First-principles data

monoclinic TiVCo<sub>2</sub>Si<sub>2</sub> in P2<sub>1</sub>/m, under biaxial strain of +2% in the (001) plane by LDA → mean atomic volume 12.2 Å³ per atom
tetragonal PbBiSbTe<sub>4</sub> in I-4m2, at 3 GPa by r²SCAN → mean atomic volume 33.6 Å³ per atom
trigonal MoSiC<sub>2</sub> in P3m1, +1.5% uniaxial strain parallel to [0001] by r²SCAN → mean density of states in a window of roughly ±0.2 eV centred on E<sub>F</sub> 0.274 states/eV per atom, mean magnitude of the group velocity on the Fermi surface 3.801 10⁵ m/s, strain-induced change in total energy 3.350 meV atom⁻¹, applied uniaxial stress (σ > 0 for tension) 5.982 GPa
L21 Cu<sub>2</sub>CoSn by PBEsol → mean density of states in a window of roughly ±0.2 eV centred on E<sub>F</sub> 0.785 states/eV per atom, mean magnitude of the group velocity on the Fermi surface 3.882 10⁵ m/s, spin polarisation near the Fermi level -41.43 %, largest on-site spin moment 0.802 μB
tetragonal KAlTe<sub>2</sub> in I4/mcm, under biaxial strain of +2% in the (001) plane by PBE0 → computed bandgap energy 3.08 eV
rhombohedral Mn<sub>2</sub>SbBr in R3m by rev-vdW-DF2 → enthalpy of formation 0.02 eV atom⁻¹
orthorhombic NaO (sodium peroxide) in Immm, under biaxial strain of -1.2% in the (010) plane by PBE → computed bandgap energy 1.86 eV
α-iron by PBE → net spin moment 2.18 μB/atom; vs experiment: saturation moment per atom = 2.2 μB (bcc)
tetragonal TiCoCu<sub>2</sub> in P4mm by PBEsol → total DOS at the Fermi energy 0.473 states/eV per atom
CdI2, sheet by r2SCAN+rVV10 → ionization energy 6.63 eV
trigonal SnSi<sub>2</sub>Ge<sub>3</sub> in P3m1 by PET-MAD-S 1.6 (machine-learned potential) → arithmetic mean of the Voigt and Reuss shear moduli 36.88 GPa, aggregate Young's modulus Y (VRH) 93.41 GPa, elastic modulus C<sub>11</sub> 119.0 GPa, elastic modulus C<sub>12</sub> 42.04 GPa, elastic modulus C<sub>13</sub> 35.39 GPa, elastic modulus C<sub>33</sub> 136.9 GPa
HfZrTi2Se8 in C222, -2.25% biaxial strain in the (010) plane by PBEsol → mean atomic volume 22.5 Å³ per atom
orthorhombic HfWTi<sub>2</sub>O<sub>8</sub> in Pmm2, under biaxial strain of +0.75% in the (001) plane by PBEsol → distance from Ti to its farthest first-shell neighbor 2.040 Å, ε<sub>⊥</sub> (normal to the (001) plane) -1.258 %
ScLuTa2O8 in P2, +1.5% uniaxial strain along [001] by PBE → lattice parameter along the a axis 4.906 Å, lattice parameter b 5.776 Å, c-axis lattice parameter 5.294 Å, density ρ 7.865 g/cm³, mean distance to the closest neighbouring atom 1.983 Å, shortest O nearest-neighbour distance 1.906 Å
trigonal MgCdTe<sub>2</sub> in P3m1 by LDA → computed bandgap energy 1.29 eV
orthorhombic TaSi in Cmmm by PET-MAD-S 1.6 (machine-learned potential) (remark: without LO-TO splitting) → highest Γ-point phonon frequency 397 cm⁻¹
rhombohedral NbMo in R-3m by MACE-MPA-0 (machine-learned potential) → transverse wave speed c<sub>T</sub> in a polycrystalline solid 2.790 km s⁻¹, Debye temperature (elastic) 365.6 K; vs experiment: Nb0.5Mo0.5 (alloy, bcc, Im-3m): Debye temperature = 380 K (calorimetric)
tetragonal HfTaO<sub>4</sub> in I4<sub>1</sub>/a by PBE → mean atomic volume 11.2 Å³ per atom
W<sub>3</sub>MoS<sub>7</sub>Te, sheet by PBE (remark: doubtful) → electron affinity χ 3.63 eV
tetragonal Fe<sub>2</sub>Ni<sub>3</sub> in I4/mmm by PET-OMat-S (machine-learned potential) → mean atomic volume 11.4 Å³ per atom
GaAl5P6 in Cm, +2% biaxial strain in the (100) plane by LDA → m<sub>h</sub>* (harmonic average over directions) 0.307 mₑ
Co3PdSi4 in R3, +1.5% uniaxial strain along [0001] by PBE → mean density of states in a window of roughly ±0.2 eV centred on E<sub>F</sub> 0.442 states/eV per atom, strain-induced change in total energy 1.866 meV atom⁻¹, applied uniaxial stress (σ > 0 for tension) 3.398 GPa
Co2HfSi2 in I4/mmm, +1.6% uniaxial strain along [001] by PBEsol → mean atomic volume 13.0 Å³ per atom
tetragonal WVN<sub>2</sub> in P4/mmm by PBEsol → density ρ 11.66 g/cm³, mean distance to the closest neighbouring atom 2.098 Å, lattice parameter along the a axis 2.986 Å, c-axis lattice parameter 4.197 Å, ⟨d⟩ from the W site to its 6 NNs 2.107 Å
orthorhombic SnZrN<sub>2</sub> in Ima2 by PBEsol → m<sub>h</sub>* (harmonic average over directions) 0.599 mₑ
Y2O2Te in I4/mmm by PBE → m<sub>h</sub>* (harmonic average over directions) 0.410 mₑ
hexagonal ZrSiC<sub>2</sub> in P6<sub>3</sub>mc, under biaxial strain of +1.5% in the (0001) plane by PBE → lattice parameter along the a axis 3.363 Å, c-axis lattice parameter 11.22 Å, density ρ 4.333 g/cm³, mean distance to the closest neighbouring atom 1.991 Å, shortest Si nearest-neighbour distance 1.903 Å, distance from Si to its farthest first-shell neighbor 2.022 Å
Cr4MoN5 in R-3m by r²SCAN (remark: doubtful) → mean density of states in a window of roughly ±0.2 eV centred on E<sub>F</sub> 0.263 states/eV per atom
trigonal InGa<sub>3</sub>N<sub>3</sub>As in P3m1 by GFN1-xTB (tight binding) → mean atomic volume 16.3 Å³ per atom
tetragonal Bi<sub>2</sub>RuAlO<sub>6</sub> in P4/mmm by SevenNet-l3i5 (machine-learned potential) → lowest ω<sub>opt</sub>(Γ) (< 0 if imaginary) -164.2 cm⁻¹
rhombohedral Mn<sub>3</sub>PtN in R-3m, under biaxial strain of +1% in the (10-10) plane by PBEsol → lattice parameter along the a axis 5.365 Å, c-axis lattice parameter 6.620 Å, density ρ 11.18 g/cm³, mean distance to the closest neighbouring atom 2.060 Å, shortest Pt nearest-neighbour distance 2.683 Å, distance from Pt to its farthest first-shell neighbor 2.723 Å
vanadium dioxide(R) by PBE → lowest ω<sub>opt</sub>(Γ) (< 0 if imaginary) -265.9 cm⁻¹